Computed values

- orthorhombic PtSi: DFT (PBEsol) heat of formation -0.7 eV atom⁻¹ [experiment: formation enthalpy = -120 kJ/mol (298.15 K)]
- RuMoP [P-62m, no. 189]: DFT (PBE) heat of formation -0.5 eV atom⁻¹
- In2Ga2BAlAs6 [Cm]: DFT (PBEsol) heat of formation -0.1 eV atom⁻¹
- WSSe [P-3m1, no. 164], sheet, number of layers: 1: optB88-vdW (remark: doubtful: it includes the strain energy of another functional's geometry) heat of formation -0.7 eV atom⁻¹
- 3R-MoS2: PBE+D3(BJ) heat of formation -1.0 eV atom⁻¹ [experiment: MoS2 (P63/mmc): formation enthalpy = -276 kJ/mol]
- Li3Sb [Fm-3m]: PET-OMat-S (machine-learned potential) heat of formation -0.6 eV atom⁻¹
- B1 ScN: DFT (PBEsol) (remark: doubtful: it includes the strain energy of another functional's geometry) heat of formation -2.1 eV atom⁻¹ [experiment: formation enthalpy = -75 kcal/mol (298 K)]
- WNbSe4 [Cm, no. 8]: MACE-MPA-0 (machine-learned potential) (remark: doubtful: it includes the strain energy of another functional's geometry) heat of formation -0.7 eV atom⁻¹
- Cu3AgO2 [R-3m, no. 166]: MACE-MPA-0 (machine-learned potential) heat of formation -0.4 eV atom⁻¹
- ordered GaP0.4As0.6 [Imm2, no. 44]: PBE+D3(BJ) heat of formation -0.4 eV atom⁻¹
- Te4Se5 [P1, no. 1]: DFT (PBE) heat of formation 0.0 eV atom⁻¹
- InS [P63/mmc]: PBE+D3(BJ) heat of formation -0.6 eV atom⁻¹ [experiment: InS (Pnnm): formation enthalpy = -138.1 kJ/mol, or -0.7157 eV/atom (298.15 K)]